Calculated properties

With r2SCAN+rVV10, we obtain for 3R-MoSeS [R3m] (remark: without LO-TO splitting) a maximum zone-center phonon frequency (no LO-TO splitting) of 440 cm⁻¹. In experiments on MoSeS (Janus 2H-type monolayer, P3m1), the highest zone-centre phonon is 444 cm⁻¹ (monolayer, 10 K, Raman).
Calculations on CsGaBr$_{4}$ [Pnma] with r2SCAN+rVV10 (remark: has imaginary modes; without LO-TO splitting) yield a maximum zone-center phonon frequency (no LO-TO splitting) of 295 cm⁻¹.